compound; symmetry; functional; volume [Å³/atom]; measured
Mo₂S₃; P2₁/m, no. 11; PET-OMat-S (machine-learned potential); 16.7; volume 16.48 Å³/atom (diffraction)
B1 ScSb; -; r²SCAN+rVV10; 25.3; volume 25.14 Å³/atom (diffraction)